| Compound | Space group | Functional | Remark | Result | lab value |
|---|---|---|---|---|---|
| LiBC | P63/mmc | hybrid DFT (HSE06) | - | calculated minimum direct energy gap 1.95 eV | - |
| SrIn₂SnO₆ (strontium indium tin oxide) | R3, no. 146 | hybrid DFT (HSE06) | - | calculated minimum direct energy gap 3.07 eV; calculated band gap including spin-orbit coupling 2.90 eV; density ρ 6.69 g/cm^3; decomposition energy (negative if stable) 75 meV/atom | - |
| NaLi₄F₅ (sodium lithium fluoride) | Immm, no. 71 | DFT (r2SCAN) | - | calculated minimum direct energy gap 8.28 eV | - |
| NaAgZnSiS4 | Pc | hybrid DFT (HSE06) | - | calculated minimum direct energy gap 3.80 eV | - |
| Ba2MgB3C3O9N3 | R3 | hybrid DFT (HSE06) | - | calculated minimum direct energy gap 6.27 eV; calculated band gap including spin-orbit coupling 6.24 eV; density ρ 3.78 g/cm^3; decomposition energy (negative if stable) 24 meV/atom | - |
| WMoSe₂S₂ | Pm, no. 6 | hybrid DFT (HSE06) | - | calculated minimum direct energy gap 1.98 eV | WMoSe2S2 (alloy, P63/mmc): optical gap 1.74 eV (nanostructure, UV-Vis absorbance) |
| GeSb₂Te | R3m, no. 160 | hybrid DFT (HSE06) | - | calculated minimum direct energy gap 0.67 eV | - |
| Cu₃TiTa₃O₁₁ (copper titanium tantalum oxide) | C222₁, no. 20 | DFT (r2SCAN) | - | calculated minimum direct energy gap 1.65 eV | - |
| MoFe₂Si₅ (molybdenum iron silicide) | P4̄n2, no. 118 | hybrid DFT (HSE06) | - | calculated minimum direct energy gap 1.01 eV | - |
| NbWONI₄ | P1, no. 1 | r²SCAN+D4 | - | calculated minimum direct energy gap 1.58 eV | - |
| CsAgSe (cesium silver selenide) | P4/nmm, no. 129 | hybrid DFT (HSE06) | - | calculated minimum direct energy gap 1.75 eV | - |
| Bi2Ti2O7 | P21 | hybrid DFT (HSE06) | - | calculated minimum direct energy gap 3.92 eV | Bi2Ti2O7 (Fd-3m): band gap 3.0 eV |
| zinc indium selenide | I4̄, no. 82 | r²SCAN+rVV10 | - | calculated minimum direct energy gap 1.47 eV | smallest direct gap 1.82 eV (thiogallate, 300 K, optical) |
| LiGaO2 | I-42d | hybrid DFT (HSE06) | - | calculated minimum direct energy gap 5.07 eV; density ρ 4.19 g/cm^3; decomposition energy (negative if stable) 18 meV/atom | LiGaO2 (Pna21): band gap 5.2 eV; LiGaO2 (orthorhombic, class 2mm, Pna21): density 4.19 g/cm³ |
| DySi₃O | P3̄m1, no. 164 | hybrid DFT (HSE06) | 4f levels left out | calculated minimum direct energy gap 1.60 eV | - |
| BaSnGe (barium tin germanide) | P2₁/c, no. 14 | hybrid DFT (HSE06) | - | calculated minimum direct energy gap 0.65 eV; calculated band gap including spin-orbit coupling 0.52 eV | - |